At the LDA level, trigonal Ag2BaTe2 in P-3m1 (remark: doubtful: it includes the strain energy of another functional's geometry) shows an E_f of -0.68 eV per atom.
At the HISS level, cubic ordered Zn0.75Cd0.25Sn2 in Pm-3m shows a calculated band-gap energy of 0.00 eV.
At the r2SCAN+SOC level, tetragonal Cu2Au4Sc2B in I4/mmm shows a calculated band-gap energy of 0.00 eV.
At the vdW-DF3-opt2 level, cubic zinc orthotitanate in Fd-3m (in the Zn2HfO4 lattice) shows a calculated minimum direct band gap of 3.003 eV. In experiments on unstrained Zn2TiO4 (cubic inverse spinel, Fd-3m), the optical gap is 3.56 eV (direct Tauc plot, phase assigned within multiphase powder, diffuse reflectance Tauc plot).
At the PET-OMAD-S (machine-learned potential) level, rhombohedral Pt2RbSe3 in R-3m shows a volume per atom of 26.6 Å³ per atom.
At the PBEsol level, tetragonal PbCs2Cl2At2 in I4/mmm (ε_[110] = +2%, uniaxial) shows a volume per atom of 44.0 Å³ per atom.
According to PBEsol, Ru5Ni in P-6m2 (at 5 GPa) has a min. optical phonon freq. at Γ (imag. as negative) of 85.48 cm^-1.
According to PBEsol, YScAlN3 in P3m1 (-1% uniaxial strain along [0001]) (remark: doubtful: the gap is so narrow that the bands may be inverted) has an effective mass of electrons of 0.27 m_e.
At the PET-OMAD-S (machine-learned potential) level, rhombohedral Sn2AuSb in R-3m shows an elastic stiffness c44 of 42.08 GPa, a Poisson's ratio (Voigt–Reuss–Hill average) of 0.356, a polycrystalline P-wave velocity of 3.195 km s⁻¹, an aggregate shear-wave velocity VS of 1.511 km s⁻¹ and a ΘD (elastic) of 173.1 K.
At the AFQMC level, zinc blende ZnSe in F-43m shows a volume per atom of 22.7 Å³ per atom. In the lab, it shows a volume of 22.76 Å³/atom (diffraction).
According to HISS, monoclinic CoTe5 in P2/m (3 GPa) has a calculated band-gap energy of 0.00 eV.
At the HSE06 level, tetragonal Au2AgY in I4/mmm shows a calculated band-gap energy of 0.00 eV.
According to HSE06, orthorhombic barium zincate in Cmcm (8 GPa) (remark: doubtful: differences from other cells or methods may come from unequal k-meshes, smearings or other settings; without LO-TO splitting) has an ω_max(Γ) of 699 cm^-1.
At the PBEsol+D3 level, AlPTeSe3 in P1 (remark: without LO-TO splitting) shows an ω_max(Γ) of 398 cm^-1.
According to PBEsol, tetragonal Ag2EuSi2 in I4/mmm has a volume per atom of 18.6 Å³ per atom. Experiment gives it a volume of 19.48 Å³/atom (diffraction).
According to rVV10, monoclinic Al2MgF8 in C2/m has a volume per atom of 14.5 Å³ per atom.
According to HSE06, hexagonal Ga3PdSc3Ge2 in P-62m has a density of electronic states g(E) within roughly 0.2 eV on either side of the Fermi level of 0.342 states/eV per atom.
At the r2SCAN level, tetragonal InZrSc2 in P4/mmm (-2% equibiaxial strain in (001)) shows a (001) out-of-plane strain of 3.025 %.
According to HSE06, trigonal ZrMgTeO6 in P312 (+3% (11-20) biaxial strain, out-of-plane dimension fixed) has a mean nearest-neighbour (NN) spacing of 1.977 Å, a shortest bond length from Mg to its first coordination sphere of 2.185 Å and a longest Mg–neighbour distance in the first coordination sphere of 2.451 Å.
At the PBEsol level, antiperovskite Ca3SnO in Pm-3m shows a bulk modulus of 60 GPa.
At the PBEsol level, trigonal CdSb2 in P-3m1 shows a volume per atom of 27.1 Å³ per atom.
According to LDA, tetragonal Ni4Nb4SiGe3 in I4mm (ε_[110] = +1.5%, uniaxial) has a density of electronic states g(E) within roughly 0.4 eV on either side of the Fermi level of 0.728 states/eV per atom.
At the r2SCAN level, rhombohedral LaCaNS in R3m shows a min. optical phonon freq. at Γ (imag. as negative) of 114.8 cm^-1, an average lattice thermal conductivity at room temperature of 5.558 W m-1 K-1, a lattice thermal conductivity perpendicular to the c axis at room temperature of 5.748 W m-1 K-1, a lattice thermal conductivity parallel to c (300 K) of 5.176 W m-1 K-1 and a directionally averaged lattice thermal conductivity at room temperature without isotope scattering of 5.580 W m-1 K-1.
At the HSE06+D3(BJ) level, SiP in C2/m (+3% uniaxial strain along [010]) (remark: without LO-TO splitting) shows an ω_max(Γ) of 568 cm^-1. When unstrained SiP (Cmc21) is measured, the highest zone-centre phonon is 554 cm⁻¹ (polarised Raman).
At the r2SCAN-L level, cubic ZnBa3O in Pm-3m shows an E_f of -1.11 eV per atom.
According to GW (G0W0@r2SCAN), tetragonal SnMnNa2Se4 in I-4 has a calculated band-gap energy of 2.26 eV.
At the PET-OMat-S (machine-learned potential) level, tetragonal Cr8Mo in I4/mmm (remark: without LO-TO splitting) shows an ω_max(Γ) of 343 cm^-1.
According to HISS, Mo3C in Immm has a density of electronic states g(E) within roughly 0.2 eV on either side of the Fermi level of 0.501 states/eV per atom and a Fermi velocity averaged over the Fermi surface of 5.673 10⁵ m/s.
At the PBEsol level, BaSn3O4 in P-62c shows a ΘD (elastic) of 234.0 K.
According to PBEsol, Cd2HgZnS4 in R3m has an E_f of -0.55 eV per atom.
According to HSE06, rhombohedral AgCsF2 in R-3m has a calculated band-gap energy of 4.42 eV.
According to rev-vdW-DF2, orthorhombic AgIrCu2 in Pmmm (in the Ru2IrAg lattice) has a density of electronic states g(E) within roughly 0.2 eV on either side of the Fermi level of 0.891 states/eV per atom and a Fermi velocity averaged over the Fermi surface of 3.494 10⁵ m/s.